formula, space group, system, method, remark, ionization potential [eV], measured
Pb4SnSe3Te2, R3m, "(11-20) surface, 8.9 Å film", HSEsol, -, 5.09, -
Ga4Se3S, -, freestanding sheet, PBE+D3, doubtful, 5.90, -
InSbTeSe2, -, sheet, DFT-PBEsol, doubtful, 5.56, -
CuInP2Se6, P-31c, "freestanding sheet, 2L", PBE+D3(BJ), -, 5.65, -
Si(110) surface, -, "d_slab = 5.8 Å, hydrogen termination", revTPSS, -, 4.94, -
LiAlF4(110) surface, P-43m, 8.8 Å thick film, DFT-PBEsol, -, 9.65, -
MgZn3O4(010) surface, Amm2, 11.9 Å thick film, PBE+D3, -, 5.91, -
CdHgSTe, P3m1, "(11-20) surface, 6.5 Å film", PW91, -, 5.48, -
BiSbSeTe2, -, freestanding sheet, r2SCAN+D3(BJ), -, 5.22, -
wurtzite HgTe(10-10) surface, P63mc, 16.0 Å thick film, DFT-PBEsol, -, 4.85, HgTe (F-43m): ionisation energy 5.5 eV (photoelectric threshold)
CdZnSeTe(11-20) surface, P3m1, 4.3 Å thick film, DFT-PBE, -, 5.72, -
alpha-GeSe, Pnma, "freestanding sheet, 4L", rev-vdW-DF2, -, 4.73, "GeSe (orthorhombic (GeS-type, Pnma)): ionisation energy 5.47 eV (photoemission)"
InAlSb2(11-20) surface, P3m1, 6.7 Å thick film, DFT-PBEsol, -, 4.98, -
zincblende SiGe(110) surface, F-43m, "d_slab = 9.9 Å, hydrogen termination", PW91, -, 4.56, -
Na2ZnSnO4(010) surface, C2/m, 7.9 Å thick film, PBEsol+D3, -, 4.22, -
InGaPSb, P3m1, "(11-20) surface, 4.2 Å film", DFT-r2SCAN, -, 5.46, -